{"formula": "Li2TeS3", "sg": "P21/c", "xc": "HSE06", "computed band gap [eV]": 1.6, "experimental value": "band gap 1.95 eV (powder, diffuse reflectance)"}
{"formula": "SrCaMgP2", "sg": "Cmc21", "xc": "r2SCAN+rVV10", "energy of formation [eV per atom]": -1.3}
{"formula": "Nb2OF8", "sg": "C2/m", "xc": "r2SCAN", "energy of formation [eV per atom]": -3.2}
{"formula": "C6H4B2N2SeCl6", "sg": "C2/c", "case": "Se-on-Cl antisite defect (Se_{Cl})", "xc": "the study of a defect (r2SCAN+rVV10, against HSE06's band edges)", "defect's formation energy in mid-gap, under the growth that favours it [eV]": 1.90}
{"formula": "Ni3Pt4", "sg": "I4/mmm", "xc": "r2SCAN", "largest atomic moment [μB]": 1.03, "magnetisation [T]": 0.53, "size of the spin polarisation at Fermi level [%]": 56, "lead of parallel spins over the best other order [meV per magnetic atom]": 7}
{"formula": "CoGa3(NO2)4(NO3)16", "sg": "C2", "xc": "r2SCAN+rVV10", "shear modulus [GPa]": 9, "Young's modulus [GPa]": 23}
{"formula": "GdInBr6", "sg": "C2", "xc": "r2SCAN+rVV10", "shear modulus [GPa]": 7, "Young's modulus [GPa]": 18}
{"formula": "Y2Se3", "sg": "Ia-3", "case": "carriers: holes", "xc": "HSE06", "hole mass in HSE06, in the lightest direction [mₑ]": 0.99, "hole mass in HSE06, in the heaviest direction [mₑ]": 0.99, "assured density-of-states mass of the holes in HSE06 [mₑ]": 1.38, "complexity factor of the holes in HSE06": 1.7, "assured complexity factor of the holes in HSE06": 1.7, "least vertical distance from the holes' band to the next, near its edge, in HSE06 [eV]": 0.00}
{"formula": "inverse trirutile Cr2WO6", "sg": "P42/mnm", "xc": "r2SCAN", "elongation of the equilibrium shape": 1.27, "flatness of the equilibrium shape": 1, "mean surface energy of the equilibrium shape [J/m²]": 1.46, "formation energy of a 5 nm particle [eV per atom]": -2.273, "sphericity of the equilibrium shape": 0.92, "share of the equilibrium shape on {001} [%]": 12}
{"formula": "NdAsO4", "sg": "P21/c", "case": "Eu on Nd's site", "xc": "the study of a defect in HSE06 (with r2SCAN's lattice and size correction)", "remark": "4f levels left out", "defect's donor level by HSE06, below the conduction-band bottom [eV]": 5.77, "defect's acceptor level by HSE06, above the valence-band top [eV]": 4.03, "defect's deepest level by HSE06, from the nearer band edge [eV]": 2.26}
{"formula": "arsenopyrite-type rhodium diantimonide", "xc": "HSE06", "computed band gap [eV]": 0.1}
{"formula": "La8InBi5", "sg": "I-4", "xc": "r2SCAN", "energy of formation [eV per atom]": -1.0}